Calculated properties

| crystal | space group | case | method | remark | result | measured |
|---|---|---|---|---|---|---|
| zinc-blende AlAs | - | under an applied pressure of 4 GPa | r2SCAN | - | calculated smallest direct gap 3.047 eV | AlAs (zincblende, F-43m) at ambient pressure: smallest direct gap 3.14 eV (300 K, transmission) |
| MoRu2 | I4/mmm | - | PET-MAD-S 1.6 (machine-learned potential) | - | mean atomic volume 14.3 Å³ per atom | - |
| Cu2O | Pn-3m | +1.5% biaxial strain in the (001) plane | PBEsol | - | frequency of the lowest Γ-point optical mode (negative values denote imaginary frequencies) 64.18 cm^-1 | - |
| OsSe2 | Pa-3 | - | PBEsol | without LO-TO splitting | highest-frequency Γ mode without LO–TO splitting 276 cm^-1 | - |
| BeTe | F-43m | - | GW (G0W0 from PBE) | - | calculated smallest direct gap 4.644 eV | smallest direct gap 4.2 eV |
| NbRuAgAl | I-4m2 | - | PBEsol | - | elastic stiffness constant C<sub>44</sub> 51.76 GPa | - |
| SrMg<sub>2</sub>Bi<sub>2</sub> | P-3m1 | - | PBE0@PBE | - | calculated band-gap energy 1.74 eV | - |
| HgCd<sub>2</sub>S<sub>3</sub> | P3m1 | - | PBEsol | - | Debye temperature from elastic constants 197.5 K | - |
| ordered Hf<sub>0.5</sub>Zr<sub>0.5</sub>N | P4/mmm | - | LDA | - | near-Fermi-level density of states (DOS, window half-width ≈ 0.4 eV) 0.303 states/eV per atom; formation energy referenced to the Fm-3m phases of ZrN and HfN -0.055 meV/atom | - |
| Li<sub>2</sub>CN<sub>2</sub> | I4/mmm | uniaxially strained by +2% along [001], zero transverse strain | r2SCAN | - | hole effective mass m<sub>h</sub>* harmonically averaged over directions 1.166 m₀; E<sub>strain</sub> 1.874 meV/atom; σ<sub>uniaxial</sub> (tensile > 0) 2.748 GPa | - |
| SiS<sub>2</sub> | P3<sub>2</sub>21 | - | PET-OMAD-S (machine-learned potential) | without LO-TO splitting | highest-frequency Γ mode without LO–TO splitting 537 cm^-1 | SiS2 (bulk chain structure of edge-sharing tetrahedra, Ibam): highest zone-centre phonon 630 cm⁻¹ (Raman) |
| O3-NaRhO2 | R-3m | - | HSE06@PBE | - | calculated smallest direct gap 3.276 eV | band gap 1.8 eV (298 K, UV-vis diffuse reflectance) |
| TaWMo | I4mm | - | PBE | - | ρλ figure of merit for basal-plane transport 9.188 10⁻¹⁶ Ω m²; bulk resistivity × MFP, c direction 11.00 10⁻¹⁶ Ω m² | - |
| BAl<sub>2</sub>P<sub>2</sub>As | P3m1 | - | PBEsol | - | bulk modulus B<sub>0</sub> 94 GPa | - |
| Ti<sub>2</sub>NbCN<sub>2</sub> | I4/mmm | lattice parameters set to Ti<sub>2</sub>HfCN<sub>2</sub> values | optB86b-vdW | - | near-Fermi-level density of states (DOS, window half-width ≈ 0.2 eV) 0.382 states/eV per atom | - |
| SrGaGeH | P3m1 | - | PBE0@PBE | - | calculated band-gap energy 1.59 eV | - |
| delafossite CuGaO<sub>2</sub> | R-3m | - | PET-OMat-S (machine-learned potential) | - | κ<sub>l</sub>,avg (300 K) 18.27 W/mK; lattice thermal conductivity perpendicular to the c axis at 300 K 13.18 W/mK; κ<sub>L</sub> along the c axis at 300 K 28.45 W/mK; direction-averaged lattice contribution to the thermal conductivity at 300 K with every element isotopically pure 18.53 W/mK | - |
| hexagonal diamond Si | P6<sub>3</sub>/mmc | uniaxially strained by +1.5% along [11-20], zero transverse strain | PBEsol | - | E<sub>strain</sub> 2.542 meV/atom; σ<sub>uniaxial</sub> (tensile > 0) 2.689 GPa | - |
| B33 TiNi | Cmcm | - | r2SCAN | - | near-Fermi-level density of states (DOS, window half-width ≈ 0.2 eV) 0.480 states/eV per atom; average Fermi velocity 2.724 10⁵ m/s; ħω_p (directional average) 2.985 eV; bulk resistivity × MFP, directional mean 21.18 10⁻¹⁶ Ω m² | - |
| YSc<sub>2</sub>GaN<sub>4</sub> | Cmmm | lattice parameters set to YSc<sub>2</sub>InN<sub>4</sub> values | r2SCAN | - | avg. NN distance r<sub>NN</sub> 2.296 Å; Ga-site bond length averaged over the 6 nearest neighbours 2.271 Å | - |
| ZrWN | P3m1 | - | PET-OMat-S (machine-learned potential) | - | frequency of the lowest Γ-point optical mode (negative values denote imaginary frequencies) 100.6 cm^-1 | - |
| Heusler TiPd<sub>2</sub>Al | - | - | PET-OMAD-S (machine-learned potential) | - | isotropic shear modulus μ (Hill approximation) 39.21 GPa; Hill Young's modulus E<sub>H</sub> 108.7 GPa; elastic stiffness constant C<sub>11</sub> 180.9 GPa; elastic stiffness constant C<sub>12</sub> 147.1 GPa; elastic stiffness constant C<sub>44</sub> 68.14 GPa; Poisson's ratio (Hill) 0.386 | - |
| B6O | R-3m | -3% biaxial strain in the (0001) plane | PBEsol | - | unit-cell parameter a 5.209 Å; c-axis lattice parameter 12.36 Å; D<sub>calc</sub> 2.775 g cm⁻³; avg. NN distance r<sub>NN</sub> 1.546 Å; shortest O–neighbor distance in the first coordination shell 1.448 Å; longest center-to-vertex distance in the O coordination polyhedron 1.448 Å | unstrained B6O (B4C type, R-3m): density 2.64 g/cm³ (powder); unstrained B6O (R-3m): a = 5.367, c = 12.325 Å |
| CuPt-ordered In<sub>0.5</sub>Al<sub>0.5</sub>P | R3m | - | GW (G0W0 from PBE) | - | calculated band-gap energy 1.99 eV | In0.5Al0.5P (alloy, F-43m): smallest direct gap 2.69 eV (film, 5 K) |
| YScGa2N4 | P4mm | - | HSEsol | - | calculated smallest direct gap 1.497 eV | - |
| Cs<sub>2</sub>SnBr<sub>4</sub>Cl<sub>2</sub> | I4/mmm | - | LDA | doubtful | hole effective mass m<sub>h</sub>* harmonically averaged over directions 1.114 m₀ | - |
| SrWS<sub>4</sub> | I4<sub>1</sub>/a | - | r2SCAN+rVV10 | - | hole effective mass m<sub>h</sub>* harmonically averaged over directions 1.259 m₀ | - |
| LiAg<sub>3</sub>Br<sub>4</sub> | Pm-3m | - | PBE | doubtful: it includes the strain energy of another functional's geometry | formation energy referenced to the Fm-3m phases of AgBr and LiBr 9.109 meV/atom | - |
| Li2ZrN2 | P-3m1 | - | PBEsol | without LO-TO splitting | highest-frequency Γ mode without LO–TO splitting 628 cm^-1 | - |
| shandite-type Ni<sub>3</sub>Sn<sub>2</sub>S<sub>2</sub> | - | uniaxial strain ∥ [0001]: -2.4% | PBEsol | - | mean atomic volume 15.7 Å³ per atom | unstrained Ni3Sn2S2 (R-3m): volume 16.19 Å³/atom (diffraction) |
| InAl3P4 | P-4m2 | on the lattice of InGa3P4 | LDA | - | hole effective mass m<sub>h</sub>* harmonically averaged over directions 0.309 m₀ | - |
| delafossite LaCuO<sub>2</sub> | R-3m | - | PET-OMAD-S (machine-learned potential) | - | isotropic shear modulus μ (Hill approximation) 17.41 GPa; Hill Young's modulus E<sub>H</sub> 49.72 GPa; elastic stiffness constant C<sub>11</sub> 147.3 GPa; elastic stiffness constant C<sub>12</sub> 108.0 GPa; elastic stiffness constant C<sub>13</sub> 83.90 GPa; elastic stiffness constant C<sub>33</sub> 190.5 GPa | - |